DFT results

Within r2SCAN+rVV10, Sr2SiSe4 (space group Pnma, No. 62) is found to have a volume per atom of 31.3 Å^3/atom.
Within DFT (r2SCAN), Ca2Eu2P2O (space group I4/mmm, No. 139) is found to have a volume per atom of 22.7 Å^3/atom.
Within DFT (r2SCAN), ScTaFeRu (space group P4mm, No. 99) is found to have a volume per atom of 15.4 Å^3/atom.
In experiments on CuSe2O5 (C2/c), the volume is 13.97 Å³/atom (292 K, diffraction). CuSe2O5 (space group P2_1/c, No. 14) was studied in DFT (r2SCAN), where its volume per atom equals 14.0 Å^3/atom.
Within DFT (r2SCAN), Sc4NiPd2 (space group R-3m, No. 166) is found to have a volume per atom of 19.2 Å^3/atom.
Within DFT (r2SCAN), NaTiVS3 (space group Cmcm, No. 63) is found to have a volume per atom of 18.6 Å^3/atom.
Within DFT (r2SCAN), LaNbSn3 (space group P6_3/mmc, No. 194) is found to have a volume per atom of 26.0 Å^3/atom.
Within r2SCAN+rVV10, Rb2PbHgI6 (space group P1, No. 1) is found to have a volume per atom of 45.6 Å^3/atom.
MgNiAl (space group Imma, No. 74) was studied in DFT (r2SCAN), where its volume per atom equals 14.6 Å^3/atom.
ScAuIn (space group P-62m, No. 189) was studied in DFT (r2SCAN), where its volume per atom equals 20.4 Å^3/atom.
AgBiAuSe3 (space group P2_1/m, No. 11) was studied in r2SCAN+rVV10, where its volume per atom equals 24.4 Å^3/atom.
Experiment gives C10H22Br2N4O2 (P-1) a volume of 9.05 Å³/atom (112 K, diffraction). Within r2SCAN+rVV10, C10H22Br2N4O2 (space group P-1, No. 2) is found to have a volume per atom of 8.8 Å^3/atom.
V2Co9Al (space group P4/mmm) was studied in DFT (r2SCAN), where its volume per atom equals 11.0 Å^3/atom.
Within r2SCAN+rVV10, Na3Sm2TmSe6 (space group C2/m) is found to have a volume per atom of 25.5 Å^3/atom.
Within r2SCAN+U, CsNa2CeBr6 (space group R3) is found to have a volume per atom of 36.0 Å^3/atom.
Within DFT (r2SCAN), Eu3Ag2In9 (space group Immm, No. 71) is found to have a volume per atom of 25.5 Å^3/atom.
CuPdScO4 (space group Imma) was studied in DFT (r2SCAN), where its volume per atom equals 11.5 Å^3/atom.
CrNi2Pd (space group P4/mmm, No. 123) was studied in DFT (r2SCAN), where its volume per atom equals 12.4 Å^3/atom.
La2AgO4 (space group I4/mmm) was studied in DFT (r2SCAN), where its volume per atom equals 15.2 Å^3/atom.
Within r2SCAN+rVV10, K3NaTl2I6 (space group C2/m) is found to have a volume per atom of 41.1 Å^3/atom.
Within r2SCAN+rVV10, BaCaZnSe3 (space group Cmcm, No. 63) is found to have a volume per atom of 27.0 Å^3/atom.
K3Ac2PuS6 (space group C2/m, No. 12) was studied in r2SCAN+rVV10, where its volume per atom equals 29.4 Å^3/atom.
Rb2GeBr4 (space group I4/mmm, No. 139) was studied in r2SCAN+rVV10, where its volume per atom equals 35.7 Å^3/atom.
Y3Ga2Ge2 (space group C2/m, No. 12) was studied in DFT (r2SCAN), where its volume per atom equals 22.1 Å^3/atom.